Simulation summary

| compound | space group | experiment | functional | length of lattice vector a [Å] | mass density [g/cm^3] | mean nearest-neighbour distance [Å] | minimum first-shell distance around Rb [Å] | longest Rb–neighbour distance in the first coordination sphere [Å] |
|---|---|---|---|---|---|---|---|---|
| vacancy-ordered double perovskite SnRb2Cl6 | Fm-3m, no. 225 | a = 10.14 Å (powder X-ray diffraction) | r2SCAN meta-GGA | 10.16 | 3.185 | 2.702 | 3.592 | 3.592 |